First-principles data

Formula & Space group & Case & Method & Result & expt. \\
\hline
CoF3 & C2/c & - & r2SCANh & calculated VBM–CBM gap 2.90 eV & - \\
V2Cs4O7 & C2/m & - & DFT-r2SCAN & total magnetic moment per atom 0.00 μB per atom & - \\
Rb2Cr3S4 & Cm & - & DFT-r2SCAN & calculated lowest direct bandgap 0.80 eV & - \\
Ni3Ca & R-3m & - & DFT-r2SCAN & maximum local moment m_max 0.51 μ_B; saturation magnetisation μ_0M_s 0.22 T; unsigned degree of spin polarisation at EF 53 % & - \\
TlAu4Cs3 & Pmmn & - & DFT-r2SCAN & ΔEf -0.17 eV atom⁻¹ & - \\
FeMn5Si2 & P4/mmm & - & DFT-r2SCAN & cell volume per atom 11.9 A^3/atom & - \\
MgRb2SiS4 & I-42m & start: r²SCAN & GW (G₀W₀@r2SCAN) & calculated VBM–CBM gap 5.77 eV & - \\
CrBa2O4 & C2/m & - & r2SCAN+U & ΔEf -2.75 eV atom⁻¹ & - \\
Ra2TeF2 & P-3m1 & - & r2SCANh & calculated VBM–CBM gap 2.75 eV & - \\
V6MnO7 & R-3 & - & r2SCAN+U & ΔEf -2.10 eV atom⁻¹ & - \\
Na2KRb3P2 & P3m1 & - & a fit to the RPA's screening (on r2SCAN's bands) & inverse range of the dielectric screening 1.05 Å⁻¹ & - \\
Si2Br5 & P-1 & - & r2SCAN+D4 & total magnetic moment per atom 0.00 μB per atom & - \\
Ta2SrBa3O9 & P321 & - & DFT-r2SCAN & cell volume per atom 16.4 A^3/atom & Ta2SrBa3O9 (P63/mmc): volume = 16.34 Å³/atom (diffraction) \\
BiZnNa & P63mc & - & DFT-r2SCAN & G-modulus 25 GPa; Young's modulus 62 GPa & - \\
MoTa2SnS6 & P6322 & - & DFT-r2SCAN & total magnetic moment per atom 0.00 μB per atom & - \\
TlMg5 & R32 & - & DFT-r2SCAN & total magnetic moment per atom 0.00 μB per atom & - \\
KC5F3 & P-3 & - & r2SCAN+rVV10 & ρ 2.77 g cm⁻³; E_compound − E_competing phases 195 meV per atom; cohesion energy 5.71 eV atom⁻¹ & - \\
MnCsP & P4/nmm & - & DFT-r2SCAN & total magnetic moment per atom 0.00 μB per atom & - \\
CaSrSb & I4/mmm & element: F & r2SCAN+rVV10 & avg. E_bind of interstitial F 6.27 eV atom⁻¹; volume expansion upon F insertion 6.1 %; decomposition energy after filling with fluorine (negative if stable) -6 meV per atom; average binding energy Eb of the fluorine filling the structure 6.27 eV; unsigned volume change on fluorine uptake, per atom taken up 6.2 Å³ & - \\
defect chalcopyrite Al2HgSe4 & I-4 & - & G₀W₀@r2SCAN & lowest direct QP gap from one-shot GW starting from r2SCAN 2.92 eV; lowest direct bandgap relative to the fundamental bandgap (one-shot GW from r2SCAN) 0.00 eV & - \\
SnRu4MnMo2 & P4/mmm & - & DFT-r2SCAN & G-modulus 84 GPa; Young's modulus 224 GPa & - \\
InNa2Sb & Fm-3m & - & DFT-r2SCAN & G-modulus 20.9 GPa; Young's modulus 50 GPa & - \\
KOCN & P4mm & - & DFT-r2SCAN & total magnetic moment per atom 0.00 μB per atom & - \\
InPS4 & I-4 & - & r2SCAN0 & calculated lowest direct bandgap 4.69 eV; ρ 3.07 g cm⁻³ & band gap = 3.44 eV, density = 3.16 g/cm³ (tetragonal) \\